PBE+U run on cubic rubidium trifluoromanganate (remark: in its own antiferromagnetic order) finished: net magnetic moment = 0.00 μB per atom
AM05 run on Heusler Ni2TiGa (Fm-3m) finished: formation energy = -0.59 eV per atom [lab value: formation enthalpy = -0.4405 eV/atom (298 K, direct reaction calorimetry)]
r²SCAN+D3 run on face-centered cubic nickel finished: net magnetic moment = 0.74 μB per atom [lab value: saturation moment per atom = 0.61 μB (fcc)]
DFT-PBEsol run on tetragonal La5Si3 (I4/mcm, No. 140) finished: spin moment of La = 0.00 μB
DFT (r2SCAN) run on 6H-B Ba3NiSb2O9 finished: volume = 13.9 Å³ per atom [lab value: volume = 14.15 Å³/atom (diffraction)]
DFT (LDA) run on tetragonal silver gallium ditelluride (I-42d, No. 122) finished: formation energy = -0.21 eV per atom [lab value: formation enthalpy = -119.6 kJ/mol (298 K, EMF)]
r²SCAN+D4 run on lawsonite (CaAl2Si2O7(OH)2·H2O) (Cmcm, No. 63) finished: volume = 8.8 Å³ per atom [lab value: volume = 8.88 Å³/atom (295 K, diffraction)]
hybrid DFT (HSE06) run on hedenbergite (CaFeSi2O6) finished: net magnetic moment = 0.40 μB per atom
B3LYP run on beta-magnesium molybdate finished: formation energy = -2.55 eV per atom [lab value: formation enthalpy = -1400.4 kJ/mol (monoclinic, 298 K)]
PET-OMat (a learned potential that was trained on PBE), at its own relaxed structure and not DFT's run on Heusler Rh2CuSn finished: formation energy = -0.34 eV per atom
r²SCAN, corrected for spin-orbit coupling run on orthorhombic ZrGeTe4 (Cmc21, No. 36) finished: formation energy = -0.59 eV per atom
HSE06 with spin-orbit coupling run on tetragonal thallium monosulfide (I4/mcm, No. 140), on the r2SCAN+rVV10 structure finished: calculated least direct gap = 1.24 eV [lab value: TlS (TlS II, α-NaFeO2 type, R-3m): optical gap = 1.0 eV (298 K, metastable high-pressure phase, measured at ambient pressure; approximate, ±0.1 eV, optical absorption)]